Computed values

[rev-vdW-DF2] 6R-tantalum disulfide in No. 160: average volume per atom = 19 Å³ per atom [expt.: TaS2 (Fmm2): volume = 35.06 Å³/atom (diffraction)]
[DFT (PBEsol)] MnNi3Te2Se2 in No. 35: a = 7.634 angstrom, lattice parameter b = 7.697 angstrom, unit cell dimension c = 5.421 angstrom, density = 6.717 g/cm^3, ⟨dNN⟩ = 2.320 angstrom
[PET-OMat-S (machine-learned potential)] Ta4TiV3Fe4 in No. 10: modulus of rigidity (Hill average) = 71.73 GPa, Young's modulus (Voigt–Reuss–Hill average) = 191.3 GPa, Hill-averaged Poisson ratio = 0.333, polycrystalline longitudinal sound velocity = 5.061 km/s, polycrystalline transverse sound velocity = 2.530 km/s, Debye temperature (elastic) = 349.2 K
[MACE-MPA-0 (machine-learned potential)] Zr4Si2CN in P-3m1: bulk modulus B0 = 149 GPa